We ran hybrid DFT (HSE06) on alpha-Ti in P6_3/mmc, hexagonal (+1% uniaxial strain along [11-20]) and found that its calculated electronic band gap is 0.0 eV. In the lab, unstrained Ti (P63/mmc) shows a band gap of 0 eV (a metal, no gap).

When rhombohedral LaBiRuAlO6 in R3, rhombohedral is calculated with r2SCAN+SOC, the calculated electronic band gap is 0.0 eV.

When tetragonal YInN2 in I4_1/amd, tetragonal (on the lattice of ScInN2) is calculated with hybrid DFT (HSE06), the calculated electronic band gap is 2.8 eV.

When orthorhombic CsK2Br3 in Immm, orthorhombic is calculated with hybrid DFT (HSE06), the calculated electronic band gap is 5.5 eV.

We ran HSE03 on orthorhombic MoGeSi in Fdd2, orthorhombic and found that its calculated electronic band gap is 0.0 eV.

When tetragonal YZrBi in P4/nmm, tetragonal is calculated with DFT-PBEsol, the calculated electronic band gap is 0.0 eV.

When monoclinic Y2Se3 in C2/c, monoclinic is calculated with DD-PBE0, the calculated electronic band gap is 2.2 eV.

We ran r2SCAN+D3(BJ) on monoclinic ordered Y2Al0.5Ga0.5N3 in C2/m, monoclinic and found that its calculated electronic band gap is 1.3 eV.

When Ti6SiSn2 in P-62m is calculated with HSE12s, the calculated electronic band gap is 0.0 eV.

We ran HISS on orthorhombic Ba2ScO3 in Immm, orthorhombic and found that its calculated electronic band gap is 0.0 eV.

When orthorhombic Al3NPAs in Imm2, orthorhombic (+1% uniaxial strain along [010], other dimensions held) is calculated with hybrid DFT (HSE06), the calculated electronic band gap is 1.2 eV.

When trigonal In2GaN3 in P-3m1, trigonal (-1% biaxial strain in the (0001) plane) is calculated with GLLB-SC, the calculated electronic band gap is 1.3 eV.

When cubic Laves phase ScNi2 is calculated with mBEEF, the calculated electronic band gap is 0.0 eV.

We ran DD-RSH-CAM on monoclinic PbFBr in P2_1/m, monoclinic and found that its calculated electronic band gap is 4.6 eV.

When trigonal YHgO6I in P312, trigonal (on the lattice of AcHgO6I) is calculated with hybrid DFT (HSE06), the calculated electronic band gap is 2.5 eV.

We ran hybrid DFT (HSE06) on CV2 in P-3m1 (+1.8% shear strain between [0001] and [1-100]) and found that its calculated electronic band gap is 0.0 eV. When unstrained VC0.5 (alloy, orthorhombic, Pbcn) is measured, the band gap is 0 eV (a metal, no gap).